Simulation summary

## LiCdF3 (Pm-3m)
BLYP results
remark: without LO-TO splitting
ω_max(Γ): 432 cm^-1

## tetragonal BiYSbO4Br (I4/mmm, no. 139), under biaxial strain of +1.5% in the (001) plane, other dimensions fixed
PET-OMat-S (machine-learned potential) results
elastic strain energy: 5.805 meV/atom
half-trace of the in-plane stress tensor (compression negative): 3.473 GPa

## beta-Sn3N4
PET-MAD-S 1.6 (machine-learned potential) results
C44: 31.14 GPa

## CdCl2-type NiCl2 (R-3m, no. 166)
DFT-HSE06 results
calculated band gap: 4.03 eV
expt.: band gap = 4.7 eV (single crystal, 100 K, photoconductivity)

## CrTe2, sheet
DFT-PBE results
remark: not the ground state
magnetic moment: 0.79 μB per atom

## rhombohedral RuLaCa2O6 (R-3, no. 148)
DFT-PBE results
calculated band gap: 0.51 eV

## 1T-HfS2 (P-3m1)
AM05 results
calculated band gap: 0.77 eV
expt.: band gap = 2.02 eV (300 K, transmittance and thermoreflectance)

## monoclinic Cd4S2SeTe (Pm, no. 6)
PBE+D3(BJ) results
E_form: -0.53 eV per atom

## trigonal Ga4Te2SeS (P3m1, no. 156)
PET-MAD-S 1.6+D3(BJ) (machine-learned potential) results
bulk modulus: 30 GPa

## Ti4C3N (Pm-3m)
DFT-PBEsol results
bulk modulus: 278 GPa

## HfZr2NbO8 (I-4)
MACE-MPA-0 (machine-learned potential) results
remark: without LO-TO splitting
ω_max(Γ): 651 cm^-1

## cubic TiGe (F-43m, no. 216), same cell size and shape as PbGe
DFT-r2SCAN results
Voigt–Reuss–Hill shear modulus: 10.89 GPa
Hill Young's modulus EH: 27.27 GPa
C11: 29.66 GPa
C12: 12.68 GPa
C44: 12.87 GPa

## InAlPSb (Pmm2), at 2 GPa
rSCAN results
calculated band gap: 0.00 eV

## PbSnTe2 (P4/mmm)
PW91 results
C44: 15.36 GPa
Poisson's ratio (Voigt–Reuss–Hill average): 0.236
polycrystalline longitudinal elastic wave velocity vl: 3.277 km/s
speed of sound (shear waves, polycrystal): 1.925 km/s
θD from elastic constants: 195.8 K
expt.: Pb0.50Sn0.50Te (alloy, NaCl structure, Fm-3m): Debye temperature = 181.7 K (from elastic constants, from room-temperature elastic constants)

## cubic Cs4Br3Cl (Im-3m, no. 229)
r2SCAN+D4 results
remark: without LO-TO splitting
ω_max(Γ): 91 cm^-1

## rhombohedral Mn3PO4F3 (R3, no. 146)
PBE+U results
largest local spin magnetic moment μ_spin: 4.640 μ_B

## Sc2ZnSiO6 (P-6m2)
MACE-MPA-0 (machine-learned potential) results
C44: 53.39 GPa

## orthorhombic NiPtSi2 (Pmc21, no. 26), -1.2% uniaxial deformation along [010]
DFT-PBEsol results
lattice parameter along the a axis: 3.472 Å
unit-cell edge length b: 5.707 Å
unit cell dimension c: 5.357 Å
crystallographic density Dx: 9.695 g/cm3
mean nearest-neighbour distance: 2.312 Å
minimum first-shell distance around Ni: 2.286 Å

## Bi3SbTe6, sheet
DFT-PBE results
calculated band gap: 0.83 eV

## monoclinic ZnMg5S6 (C2/m, no. 12), -1% uniaxial deformation along [100]
HSE06@PBE results
calculated band gap: 2.83 eV

## Cd3ZnS4 (Pm)
GLLB-SC results
hole effective mass mh* harmonically averaged over directions: 0.484 m₀

## trigonal Nb2SSe3 (P3m1, no. 156)
DFT-PBEsol results
DOS near EF (about ±0.2 eV): 0.913 states/eV per atom

## MgSnN2 (R3m), +3% biaxial strain in the (11-20) plane
PET-MAD-S 1.6 (machine-learned potential) results
lowest q = 0 optical phonon frequency ν_opt (minus sign if imaginary): 135.2 cm^-1

## Zn8Se7Te (R3m)
DFT-PBEsol results
CBM effective mass: 0.08 m₀